face-centered cubic gold, (001)-plane biaxial strain: +1%
functional: r²SCAN
basal-plane ρλ: 8.537 10⁻¹⁶ Ω m²
ρ × λ parallel to the c axis: 8.647 10⁻¹⁶ Ω m²
average in-plane stress (tensile positive): 0.033 GPa

Ti (P6/mmm), -1.5% biaxial strain in the (0001) plane
functional: GGA-PBEsol
density of states within about 0.2 eV of the Fermi energy: 0.945 states/eV per atom
average electron speed at the Fermi level: 2.546 10⁵ m/s
Drude ħω_p (rms average over x, y and z): 3.651 eV
ω_p (basal plane): 3.665 eV
Drude plasma energy ħω_p along the c axis: 3.623 eV
orientation-averaged ρλ product: 12.10 10⁻¹⁶ Ω m²
expt.: unstrained Ti (P63/mmc): plasma energy 2.52 eV (Drude fit by eye to infrared optical constants)